First-principles data

hybrid DFT (HSE06) gives orthorhombic ordered MoS1.5Se0.5 (space group #44) a volume per atom of 18.8 Å3/atom.
DFT (r2SCAN) predicts that hexagonal Cu2Li3Zr3 (space group #189) has a volume per atom of 18.6 Å3/atom.
DFT (LDA) gives TiAlSb (space group P4/nmm) a volume per atom of 18.6 Å3/atom.
DFT (PBEsol) gives orthorhombic CuNbNi6 (space group #65) a volume per atom of 11.3 Å3/atom.
Experimentally, Cr3Si (Pm-3n) has a volume of 11.81 Å³/atom (diffraction). DFT (LDA) gives cubic Cr3Si (space group #223) a volume per atom of 10.9 Å3/atom.
SCAN+rVV10 predicts that orthorhombic ordered Sc0.75In0.25N (space group #47) has a volume per atom of 11.7 Å3/atom.
Experimentally, F2H5N (Pmna) has a volume of 7.87 Å³/atom (diffraction). vdW-DF3-opt1 gives orthorhombic F2H5N (space group #44) a volume per atom of 8.4 Å3/atom.
r²SCAN-L gives hexagonal Cu2NiSn2 (space group #187) a volume per atom of 16.6 Å3/atom.
DFT (r2SCAN) predicts that monoclinic Ba2In3Mg (space group #8) (at 1 GPa) has a volume per atom of 32.1 Å3/atom.
When NbTe2 (C2/m) is measured, the volume is 26.20 Å³/atom (diffraction). rVV10 gives rhombohedral NbTe2 (space group #160) a volume per atom of 28.0 Å3/atom.
DFT (r2SCAN) gives orthorhombic CuLa2Si (space group #47) a volume per atom of 25.0 Å3/atom.
DFT (PBEsol) predicts that monoclinic CdCo6In2Sc3 (space group #12) has a volume per atom of 14.3 Å3/atom.
HISS gives rhombohedral CrCu3SeTe3 (space group #160) a volume per atom of 25.8 Å3/atom.
PBEsol+D3(BJ) predicts that orthorhombic CSe2 (space group #64) (at 6 GPa) has a volume per atom of 19.3 Å3/atom.
GFN1-xTB (tight binding) predicts that In5ScN6 (space group P31m) has a volume per atom of 14.6 Å3/atom.
r²SCAN+SOC gives Y2HfTi3Ir4 (space group C222) (-0.8% uniaxial strain along [100]) a volume per atom of 19.7 Å3/atom.
hybrid DFT (HSE06) predicts that tetragonal GaKS2 (space group #140) has a volume per atom of 23.7 Å3/atom.
DFT (r2SCAN) gives orthorhombic Al6CdW3Zn2 (space group #69) a volume per atom of 15.1 Å3/atom.
DFT (PBEsol) predicts that B20 RuGe (space group P213) (-2% uniaxial strain along [001]) has a volume per atom of 14.0 Å3/atom.
DFT (r2SCAN) predicts that orthorhombic CuPt (space group #63) has a volume per atom of 13.5 Å3/atom.
DFT (LDA) predicts that Zn4S3Te (space group R3m) has a volume per atom of 20.6 Å3/atom.
When AuSn (P63/mmc) is measured, the volume is 22.35 Å³/atom (diffraction). N12 gives hexagonal AuSn (space group #187) a volume per atom of 24.1 Å3/atom.
DFT (r2SCAN) predicts that hexagonal FrLuS2 (space group #194) has a volume per atom of 28.6 Å3/atom.
In experiments on CdTe (F-43m) at ambient pressure, the volume is 34.01 Å³/atom (diffraction). DFT (r2SCAN) predicts that CdTe (at 4 GPa) has a volume per atom of 32.5 Å3/atom.